{"formula": "NiAs-type CrSb (11-20) surface", "case": "3.9 Å film", "xc": "DFT-PBEsol", "electron work function [eV]": 5.07}
{"formula": "In2Te3", "sg": "R-3m", "case": "sheet, 2 layers", "xc": "PBE+D3", "electron work function [eV]": 5.18}
{"formula": "C", "sg": "Fmmm", "case": "sheet, 1 layer", "xc": "DFT (LDA)", "electron work function [eV]": 4.49, "experiment": "C (P63/mmc): work function = 4.8 eV (film, 7 layers, Kelvin probe force microscopy in ultra-high vacuum)"}
{"formula": "VZn3 (111) surface", "sg": "Pm-3m", "case": "8.7 Å film", "xc": "WC", "electron work function [eV]": 4.40}
{"formula": "orthorhombic NiGe", "sg": "Pnma", "case": "(010) surface, 5.2 Å film", "xc": "DFT (LDA)", "electron work function [eV]": 4.48}
{"formula": "HfTiSi2 (100) surface", "sg": "Pmn2_1", "case": "3.7 Å film", "xc": "rSCAN", "electron work function [eV]": 4.26}
{"formula": "Si3C2Ge (100) surface", "sg": "I-4m2", "case": "8.1 Å film", "xc": "DFT-PBEsol", "electron work function [eV]": 4.56}
{"formula": "NbW (100) surface", "sg": "Cmmm", "case": "9.6 Å film", "xc": "DFT-PBE", "electron work function [eV]": 3.87}
{"formula": "B2 CoAl (110) surface", "sg": "Pm-3m", "case": "16.1 Å film", "xc": "DFT-PBEsol", "electron work function [eV]": 4.95}
{"formula": "Mo2Fe (001) surface", "sg": "Fmmm", "case": "12.9 Å film", "xc": "PW91", "electron work function [eV]": 4.57}
{"formula": "B20 NiSi (001) surface", "case": "13.4 Å film", "xc": "r2SCAN+rVV10", "electron work function [eV]": 4.80, "experiment": "NiSi (Pnma): work function = 4.82 eV"}
{"formula": "Hf3CN2 (110) surface", "sg": "I4/mmm", "case": "11.4 Å film", "xc": "DFT-r2SCAN", "electron work function [eV]": 2.43}
{"formula": "PtPdZn2 (001) surface", "sg": "Cmcm", "case": "6.1 Å film", "xc": "DFT-PBEsol", "electron work function [eV]": 4.72}
{"formula": "Co2PtAl (100) surface", "sg": "I4/mmm", "case": "5.5 Å film", "xc": "DFT-PBEsol", "electron work function [eV]": 4.84}
{"formula": "HfTe2", "sg": "P-3m1", "case": "two-dimensional structure, 5 layers", "xc": "RPBE", "electron work function [eV]": 4.64}
{"formula": "MoAl2", "sg": "Cmmm", "case": "(010) surface, 6.1 Å film", "xc": "PW91", "electron work function [eV]": 4.39}
{"formula": "PdFe3", "sg": "Fm-3m", "case": "(110) surface, 6.2 Å film", "xc": "DFT-PBE", "electron work function [eV]": 4.47}
{"formula": "CuSnO2", "sg": "P4mm", "case": "two-dimensional structure, 4 layers", "xc": "vdW-DF", "remark": "doubtful", "electron work function [eV]": 4.80}
{"formula": "SnTiSe4", "case": "In_Sn defect in a sheet, 25% In", "xc": "rSCAN", "electron work function [eV]": 6.04}
{"formula": "Cu2Al3 (010) surface", "sg": "C2/m", "case": "13.1 Å film", "xc": "DFT-r2SCAN", "electron work function [eV]": 4.17}
{"formula": "TaNbAsP (100) surface", "sg": "Imm2", "case": "11.8 Å film", "xc": "DFT-PBEsol", "electron work function [eV]": 4.75}
{"formula": "RhPt", "sg": "P4/mmm", "case": "(110) surface, 9.6 Å film", "xc": "DFT-PBE", "electron work function [eV]": 5.45}
{"formula": "Ta2AsP", "case": "(010) film, about 8 Å thick ({100} on the underlying tetragonal axes), with Bi for the outermost As", "xc": "rev-vdW-DF2", "electron work function [eV]": 4.62}
{"formula": "Ta2GaC MAX phase (10-10) surface", "sg": "P6_3/mmc", "case": "10.7 Å film", "xc": "DFT-PBEsol", "electron work function [eV]": 4.28}
{"formula": "NaCl-type HfC (001) surface", "case": "18.4 Å film", "xc": "DFT-PBE", "electron work function [eV]": 4.04, "experiment": "HfC (Fm-3m): work function = 3.47 eV (298 K)"}
{"formula": "corundum-type Ti2O3 (0001) surface", "case": "7.0 Å film", "xc": "DFT-PBE", "electron work function [eV]": 3.16, "experiment": "Ti2O3 (R-3c): work function = 3.9 eV (single crystal, (10-12) face, UHV cleaved)"}
{"formula": "TiGeSi (001) surface", "sg": "C2/c", "case": "4.4 Å film", "xc": "RPBE", "electron work function [eV]": 3.70}
{"formula": "Hf2TiN3 (10-10) surface", "sg": "P-3m1", "case": "10.8 Å film", "xc": "DFT-PBEsol", "electron work function [eV]": 4.01}
{"formula": "Co", "case": "(110) thin film, about 9 Å thick", "xc": "DFT-PBEsol", "electron work function [eV]": 4.55}
{"formula": "B2 AlRu", "sg": "Pm-3m", "case": "(110) surface, 6.4 Å film", "xc": "DFT-PBEsol", "electron work function [eV]": 4.80}
{"formula": "Hf2ZrNb2S10", "sg": "Cm", "case": "two-dimensional structure, 2 layers", "xc": "PBE+D3(BJ)", "electron work function [eV]": 5.70}
{"formula": "GeAs", "case": "Al_Ge defect (site 3 of 3) in a sheet, 8.33% Al", "xc": "DFT-PBEsol", "electron work function [eV]": 5.30}